We ran MACE-MPA-0 (machine-learned potential) on Mg2GeSiO6 (R3) (remark: without LO-TO splitting) and found that its highest optical phonon frequency at Γ is 712 cm⁻¹.
We ran PET-OMat-S (machine-learned potential) on Ge3Pb (P-4m2, tetragonal) and found that its modulus of rigidity (Hill average) is 23.48 GPa, its Young's modulus E in the Hill approximation is 60.25 GPa, its c11 is 79.36 GPa, its c12 is 25.27 GPa, its c13 is 34.94 GPa and its c33 is 67.77 GPa.
When TaNbRu2 (P4/mmm) (-3% biaxial strain in the (100) plane) is calculated with DFT-PBEsol, the V/N is 15.2 Å3/atom.
When ordered Sn0.75Si0.25 (P-4m2, tetragonal) is calculated with DFT-PBEsol, the bulk elastic modulus is 50 GPa.
When B5In3N8 (C2, monoclinic) is calculated with PET-OMat-S (machine-learned potential), the formation energy is -0.38 eV atom⁻¹.
We ran DFT-PBE on LuGaAl2O6 (R3) and found that its V/N is 10.3 Å3/atom.
We ran DFT-PBEsol on FePt3 (P4/mmm, tetragonal) (+2.25% equibiaxial strain in (001)) and found that its cell length a is 3.960 angstrom, its c is 3.723 angstrom, its mass density is 18.23 g/cm³, its mean NN distance is 2.718 angstrom, its shortest Pt nearest-neighbour distance is 2.718 angstrom and its maximum first-shell bond length around platinum is 2.800 angstrom. Experiment gives unstrained FePt3 (isoferroplatinum, Pm-3m) a density of 18.42 g/cm³ (calculated from X-ray cell).
We ran DFT-r2SCAN on ordered In1.5Al0.5O3 (R3, rhombohedral) and found that its theoretical energy gap is 2.21 eV.
We ran DFT-PBE on GeSi2C2Sn (Imm2) and found that its cell length a is 3.212 angstrom, its lattice parameter b is 3.592 angstrom, its c is 16.04 angstrom, its mass density is 4.874 g/cm³ and its mean NN distance is 2.032 angstrom.
When Bi2GeS2Te2 (I-4m2, tetragonal) (P = 4 GPa) is calculated with DFT-r2SCAN, the V/N is 27.9 Å3/atom.
When tungstia (WO3) (P4/nmm, tetragonal) (+2% uniaxial strain parallel to [110]) is calculated with DFT-PBEsol (remark: without LO-TO splitting), the highest optical phonon frequency at Γ is 998 cm⁻¹.
We ran SevenNet-l3i5 (machine-learned potential) on inverse spinel triiron tetraoxide (-1% uniaxial strain parallel to [001]) and found that its V/N is 11.1 Å3/atom. In the lab, unstrained Fe3O4 (Fd-3m) shows a volume of 10.57 Å³/atom (diffraction).
When Sc2SnTe4 (R-3m, rhombohedral) is calculated with DFT (LDA), the modulus of rigidity (Hill average) is 20.06 GPa, the Young's modulus E in the Hill approximation is 50.74 GPa, the c11 is 74.83 GPa, the c12 is 22.20 GPa, the c13 is 19.94 GPa and the c33 is 53.73 GPa.
We ran PET-OMat-S (machine-learned potential) on Ba2Fe2OS2F2 (I4/mmm) and found that its V/N is 19.0 Å3/atom. Measurements on Ba2Fe2OS2F2 (I4/mmm) find a volume of 18.03 Å³/atom (diffraction).
When GaAlS3 (Cc) (+1.5% biaxial strain in the (001) plane) is calculated with GLLB-SC (remark: doubtful), the hole conductivity effective mass (directional harmonic mean) is 1.229 m₀.
We ran PBE0 on copper cobalt tin sulphide (Cu2CoSnS4) (Fmm2, orthorhombic) and found that its largest local magnetic moment (spin contribution) is 2.414 Bohr magnetons.